First-principles data

In₅Ga₃S₈ [Cm] | PET-OMat-S+D3(BJ) (machine-learned potential) | average volume per atom: 24.2 Å^3/atom
Fe5CoPtNi5 [Cm] | EAM (force field) | average volume per atom: 11.3 Å^3/atom
SrMgPdAg [R3m] | PBEsol | average volume per atom: 23.8 Å^3/atom
1T-stannic selenide | r2SCAN+D3(BJ) | average volume per atom: 26.3 Å^3/atom; vs measured: volume = 25.74 Å³/atom (diffraction)
platinum disulphide (PtS₂) [R3̄m] | r2SCAN+D3(BJ) | average volume per atom: 19.1 Å^3/atom; vs measured: PtS2 (P-3m1): volume = 18.26 Å³/atom (diffraction)
Ag₃ZnAl₆ [P3̄m1] | r2SCAN | average volume per atom: 16.2 Å^3/atom
Be₂Ge₂P₃Sb [C2] | SevenNet-l3i5 (machine-learned potential) | average volume per atom: 19.4 Å^3/atom
Na2Cd2PBi [Cm] | PET-OMat-S (machine-learned potential) | average volume per atom: 26.6 Å^3/atom
L12 PtNi3 [Pm-3m] | MEAM (force field) | average volume per atom: 12.0 Å^3/atom
PtSe [R3̄m] | rev-vdW-DF2 | average volume per atom: 19.9 Å^3/atom
Mg₂Al₃GaO₈ [Cm] | PBEsol | average volume per atom: 9.7 Å^3/atom
ZrPdSn [P63/mmc] | SevenNet-0 (machine-learned potential) | average volume per atom: 19.3 Å^3/atom; vs measured: ZrPdSn (F-43m): volume = 21.05 Å³/atom (diffraction)
CsSrBi [P4/nmm] | PBEsol | average volume per atom: 48.4 Å^3/atom
Cs3NaAu2As2 [Pm] | HSE06 | average volume per atom: 35.7 Å^3/atom
Ti₃CuGa₃ [C2/m] | PET-OMat-S (machine-learned potential) | average volume per atom: 15.6 Å^3/atom
MnSn4Te2Se3 [Cm] | MACE-MPA-0 (machine-learned potential) | average volume per atom: 28.8 Å^3/atom
Cd2Si2PAs3 [C2] | rSCAN | average volume per atom: 23.2 Å^3/atom
ScAgGe [P-62m] | PBEsol | average volume per atom: 17.8 Å^3/atom
AuAg₂InSn [Fmm2] | r2SCAN | average volume per atom: 20.9 Å^3/atom
Ag₂HgSnSe₂Te₂ [Fmm2] | PBEsol | average volume per atom: 30.1 Å^3/atom
Ir4In3Sn3 [P2/m] | PBEsol | average volume per atom: 19.3 Å^3/atom
W₃S₄Te₂ [Cm] | SevenNet-0+D3(BJ) (machine-learned potential) | average volume per atom: 19.8 Å^3/atom
Sc₅Sb₄Te [I4/mmm] | PBEsol | average volume per atom: 24.5 Å^3/atom
Ag₂AuNTe₄ [P4̄2₁m] | PET-MAD-S 1.6 (machine-learned potential) (remark: doubtful: it relaxed to a cell whose proportions differ from the given one's by over 8%) | average volume per atom: 27.1 Å^3/atom